Computed values

H4FeMnO4 (#10), two-dimensional structure, 2-layer / HSE06 (remark: not the ground state) / electron affinity (EA) 1.02 eV
GeSb2Se2Te2 (#160), two-dimensional structure, 1-layer slab / HSE06 (remark: doubtful: the step to a band edge, which was taken from another method's bands, may not hold here) / electron affinity (EA) 4.21 eV
HfVSi4 (Amm2), (010) surface, 7.1 Å film / LDA / electron affinity (EA) 4.75 eV
ZnO(10-10) slab, 8.5 Å thick / LDA / electron affinity (EA) 5.24 eV; vs measured: electron affinity 4.6 eV (single crystal, (10-10) face, sputtered and annealed, extrapolated to time zero after annealing, ARUPS)
TaAlO4(100) slab (#12), 5.8 Å thick / HSE06@PBE / electron affinity (EA) 2.55 eV
HgTe, (110) surface slab, ~12 Å thick, outermost Te replaced by Se / PBEsol / electron affinity (EA) 4.87 eV
zinc-blende BP(110) slab, 8.0 Å thick / PBEsol+D3(BJ) / electron affinity (EA) 5.24 eV
PdSeO3, neutral Se vacancy (V_Se) in a sheet, calculated in a cell of 20 atoms / HSE06 (remark: doubtful) / electron affinity (EA) 4.67 eV
Ta2O5 (Cmmm), (010) surface, 19.5 Å film / r2SCAN+D3(BJ)-ATM / electron affinity (EA) 4.47 eV; vs measured: Ta2O5 (phase not stated): electron affinity 3.3 eV
GeSiO4(010) slab (#65), 12.3 Å thick / LDA / electron affinity (EA) 5.68 eV
Sb4Se3Te3(110) slab (#2), 14.0 Å thick / PBE / electron affinity (EA) 4.45 eV
GaLiS2, (11-20) surface slab, thickness ≈ 8 Å, indices referred to the ordered cell, O substituted for the outermost S / PBE0@PBE / electron affinity (EA) 2.79 eV
MoWS2Se2 (#8), two-dimensional structure, 2-layer / HSE06@PBE (remark: doubtful) / electron affinity (EA) 3.49 eV
β-Ga2O3(100) slab, 11.9 Å thick / HSE06@PBE / electron affinity (EA) 4.39 eV; vs measured: electron affinity 4 eV (single crystal, (100) face, photoemission spectroscopy)
InGaAsSb (P3m1), (11-20) surface, 4.3 Å film / AM05 / electron affinity (EA) 3.54 eV
LiSbO2 (#99), two-dimensional structure, 2-layer / PBE0@PBE (remark: doubtful) / electron affinity (EA) 2.79 eV